Simulation summary

1. Sc5Ga3 (P63/mcm): DFT-LDA ΔHf -0.55 eV/atom; vs lab value: formation enthalpy -475.2 kJ/mol (powder, 298 K, direct synthesis calorimetry)
2. chalcopyrite GaCuS₂: optB86b-vdW bulk modulus B 81 GPa; vs lab value: bulk modulus 96 GPa
3. VKO₃ (Pbcm, #57): DFT (PBEsol) lattice parameter along the a axis 5.175 angstrom, b lattice parameter 10.643 angstrom, c lattice constant 5.669 angstrom; vs lab value: a = 5.176, b = 10.794, c = 5.68 Å (diffraction, on the paper's own axes)
4. NaGe₃P₃ (Pmc2₁, #26): r2SCANh computed Eg^dir 2.17 eV
5. VCl₃ (R3̄, #148): MS2 lattice parameter along the a axis 6.091 angstrom, c lattice constant 18.498 angstrom; vs lab value: a = 6.045, c = 17.45 Å (hexagonal, 298 K)
6. hcp Mg (P63/mmc): r2SCAN meta-GGA (remark: without LO-TO splitting) highest phonon wavenumber at q = 0 (without LO–TO splitting) 264 cm⁻¹; vs lab value: highest zone-centre phonon 7.23 THz, or 241 cm⁻¹ (hcp, 290 K, Γ3+ mode, from force-constant fit to measured phonon data)
7. ferroselite (FeSe₂): revTPSS m_spin(Fe) 0.00 μ_B
8. V2CAs (P63/mmc): DFT (PBE) lattice parameter along the a axis 3.107 angstrom, c lattice constant 11.404 angstrom; vs lab value: a = 3.11, c = 11.3 Å (MAX phase)